Calculated properties

## BiSbTe3 (space group Cc)
mBJ results
computed smallest direct gap: 0.654 eV

## trigonal BaMg2P2 (space group #164), +2.4% biaxial strain in the (10-10) plane
MACE-MPA-0+D3(BJ) (machine-learned potential) results
cell volume per atom: 24.8 Å³ per atom

## tetragonal ordered Sn0.5Ge0.5O (space group #129)
rev-vdW-DF2 results
cell volume per atom: 16.0 Å³ per atom

## rhombohedral CoCuAl4 (space group #166)
SCAN results
near-Fermi-level density of states (DOS, window half-width ≈ 0.2 eV): 0.463 states/eV per atom

## ZrNI (space group R-3m)
r2SCAN+rVV10 results
cell volume per atom: 21.1 Å³ per atom

## In5GaSe6, sheet, +4.8% biaxial strain in its plane
HSE06@PBE results
computed smallest direct gap: 1.357 eV

## Ruddlesden-Popper Ba2ZrO4, -3% uniaxial strain along [110]
rigid-ion Morse (force field) results
strain energy per atom: 8.652 meV/atom
uniaxial stress (tension positive): -5.483 GPa

## trigonal PdNi2 (space group #164)
DFT-PBEsol results
remark: doubtful: the run may have ended in a false, metastable or unconverged electronic or spin state
near-Fermi-level density of states (DOS, window half-width ≈ 0.2 eV): 1.151 states/eV per atom
avg. Fermi velocity vF: 2.824 10⁵ m/s
highest spin magnetic moment among all atomic sites: 0.000 Bohr magnetons

## rhombohedral NaAgCl2 (space group #160)
revPBE results
computed smallest direct gap: 2.265 eV

## clinopyroxene magnesium metagermanate (space group #15)
HSE06@PBE results
computed smallest direct gap: 4.449 eV
experimental value: MgGeO3 (Pbca): optical gap 5.68 eV (polycrystal, 295 K, diffuse reflectance)

## cubic Sr2GaSbO6 (space group #225)
DFT-PBEsol results
lattice parameter along the a axis: 7.883 Å
density: 6.273 g/cm^3
mean nearest-neighbour (NN) spacing: 2.131 Å
experimental value: a = 7.892 Å (cubic); Sr2GaSbO6 (tetragonal, I4/m): density 6.22 g/cm³

## monoclinic Gd2OTe2 (space group #14)
PBE+U results
net magnetization: 0.00 μB per atom

## trigonal GeBi2Ga2Te7 (space group #156)
revTPSS results
computed band gap: 0.00 eV

## hexagonal NaCoGeO4 (space group #180)
PBE+U results
highest spin magnetic moment among all atomic sites: 3.060 Bohr magnetons

## rhombohedral ordered Cd0.5Zn0.5Te (space group #160), +2.25% shear strain between [1-100] and [11-20]
DFT-PBEsol results
mh* (harmonic average over directions): 0.158 m_e
strain energy per atom: 0.974 meV/atom
shear stress component: 0.448 GPa

## orthorhombic ordered W0.25Mo0.75S2 (space group #25), +2.4% biaxial strain in the (001) plane, other dimensions held
PBE+D3(BJ) results
remark: doubtful
CBM effective mass: 0.77 m_e